DFT results

indium cobalt bismuth antimonide (In4Co4BiSb3) (P-43m), +2% uniaxial deformation along [110]
functional: PBEsol
V/N: 19.6 Å³ per atom

Sn4SSe2Te (C2/m)
functional: optB88-vdW
remark: without LO-TO splitting
highest-frequency Γ mode without LO–TO splitting: 156 1/cm

Sr6SiGeO2 (Imm2), at 1 GPa
functional: HSE06
V/N: 25.2 Å³ per atom

hexagonal FeGe, -3% equibiaxial strain in (10-10)
functional: HISS
average DOS within approximately ±0.2 eV of the Fermi level: 0.243 states/eV per atom
spin polarization near the Fermi level: 2.49 %
largest atomic spin magnetic moment: 2.894 μB
measured: unstrained FeGe (P6/mmm): ordered moment = 1.7 μB (for Fe, roughly)

cerium zirconium palladium antimonide (CeZrPd2Sb2) (C2/m), -1.5% uniaxial deformation along [11-20]
functional: SevenNet-l3i5 (machine-learned potential)
V/N: 22.2 Å³ per atom

Mg2TiO4 (P-3m1), +3% shear strain between [1-100] and [0001]
functional: r2SCAN
remark: without LO-TO splitting
highest-frequency Γ mode without LO–TO splitting: 772 1/cm
measured: unstrained Mg2TiO4 (alloy, Fd-3m): highest zone-centre phonon = 728 cm⁻¹ (Raman spectroscopy)

La2CrMoO8 (C2)
functional: TM
largest atomic spin magnetic moment: 1.669 μB

titanium vanadium germanide (TiVGe) (I4/mmm)
functional: PBEsol
formation enthalpy: -0.63 eV per atom

iridium tantalum oxide (IrTaO4) (I4_1md)
functional: PBEsol
bulk modulus B0: 267 GPa

cobalt gallium sulfide (CoGaS) (Pmn2_1)
functional: HSE06
V/N: 14.1 Å³ per atom

Pb2SSe (I4_1/amd), under 3 GPa
functional: LDA (VWN)
remark: doubtful: the gap is so narrow that the bands may be crossed or inverted
calculated electronic band gap: 0.09 eV
measured: PbS0.5Se0.5 (alloy, Fm-3m) at ambient pressure: band gap = 0.33 eV (300 K)

CaCoF6 (R-3m)
functional: r2SCAN+rVV10
V/N: 11.5 Å³ per atom